First-principles data

In experiments on Cu (Fm-3m) at ambient pressure, the volume is 11.81 Å³/atom (diffraction). Cu (at 6 GPa) was studied in MEAM (force field), where its volume equals 11.3 Å³ per atom. When PdRb2Br6 (Fm-3m) is measured, the volume is 27.94 Å³/atom (diffraction). vacancy-ordered double perovskite PdRb2Br6 in Fm-3m, cubic was studied in WC, where its volume equals 30.7 Å³ per atom. Experiment gives unstrained K3AuO (Pm-3m) a volume of 28.78 Å³/atom (diffraction). Within MACE-MPA-0+D3(BJ) (machine-learned potential), K3AuO in Pm-3m (-1% biaxial strain in the (001) plane) is found to have a volume of 27.2 Å³ per atom. Experiment gives unstrained Li2Se (Fm-3m) a volume of 18.05 Å³/atom (diffraction). antifluorite Li2Se in Fm-3m, cubic (-1.6% uniaxial strain along [001]) was studied in PBEsol, where its volume equals 17.4 Å³ per atom.